r2SCAN+rVV10 predicts that monoclinic ordered In₀.₂Ga₀.₄Al₀.₄As (Cm) has a calculated largest eigenvalue gap in the neighborhood of the Fermi level of 0.645 eV and a calculated HOMO-LUMO gap of 0.645 eV.
r2SCAN predicts that a neutral Co vacancy defect (Vac_Co) (next to 12 Co) in hexagonal IrCo₃ (P6̄m2) (36-atom host supercell, Co-rich regime) (remark: doubtful: it includes the strain energy of another functional's geometry) has an energy of formation of 1.8 eV.
HSE06@PBE predicts that neutral antisite Zn on the Cd sublattice (Zn_Cd) (site 3 of 3) in trigonal ordered Cd₀.₅Zn₀.₅S (P3m1) (36-atom host supercell) has a calculated largest eigenvalue gap in the neighborhood of the Fermi level of 2.389 eV and a calculated HOMO-LUMO gap of 2.389 eV.
PBEsol predicts that Mo3AlC2 (P63/mmc) has a formation energy per atom of -0.1 eV per atom.
PBE predicts that trigonal Ga₂BAs₃ (P3m1) has a formation energy per atom of 0.0 eV per atom.
AM05 gives Ta substituting for Mo in C15 ZrMo2 (Fd-3m) (1 in 16) (remark: doubtful: it includes the strain energy of another functional's geometry) a substitution energy of 0.0 eV.
LDA predicts that substitutional Se on the As site (Se_As) (next to 1 Be and 3 Ge) in rhombohedral BeGeAs₂ (R3m) (on 1 of 14 sublattice sites) has a density of states within about 0.4 eV of the Fermi energy of 0.125 states/eV per atom.
PBE gives substitutional O on the N site (O_N) (next to 4 Ti and 2 Zr) in tetragonal ordered Zr₀.₅Ti₀.₅N (P4/mmm) (6.25% O substitution) a unit cell dimension a of 3.158 Å, a cell parameter along the c axis of 4.438 Å, a ⟨d⟩ from the doped site to its 6 NNs of 2.363 Å and a ΔV/V (per-atom volumes) of 0.423 %.
LDA predicts that a (100) film of AgAl3 (about 10 Å thick ({111} on the underlying cubic axes), with Mg for the outermost Al) (remark: doubtful) has a density of states within about 0.2 eV of the Fermi energy of 0.343 states/eV per atom.
HSE06 gives the (112̄0) facet of trigonal ordered HgS₀.₅Te₀.₅ (P3m1) (film thickness 8.8 Å) a calculated band gap of 1.5 eV.
PW91 predicts that the (001) facet of C54 TiSi₂ (Fddd) (film thickness 10.6 Å) (remark: doubtful: it includes the strain energy of another functional's geometry) has a γ_surf of 1.8 J/m^2.
PBE gives a two-dimensional crystal of HfPt₃S₃Te₂Se₃ (remark: doubtful) an ionisation energy of 4.8 eV.
LDA predicts that the (112̄0) facet of trigonal ordered In₀.₅Ga₀.₅P (P3m1) (film thickness 6.0 Å) has a calculated minimum direct band gap of 1.298 eV. Experiment gives bulk In0.5Ga0.5P (alloy, F-43m) a band gap of 1.9 eV (295 K).
optB88-vdW predicts that monoclinic ZrW₃Te₈ (Pm) (remark: doubtful: it includes the strain energy of another functional's geometry) has a formation energy per atom of -0.1 eV per atom.
PBE predicts that the (112̄0) facet of hexagonal ScAl₂P₃ (P6̄m2) (film thickness 7.3 Å) has a calculated band gap of 0.0 eV.
TPSS predicts that a two-dimensional crystal of BiSb₃Se₂Te₄ (remark: doubtful) has a harmonic mean of the directional hole effective masses of 1.011 m_0.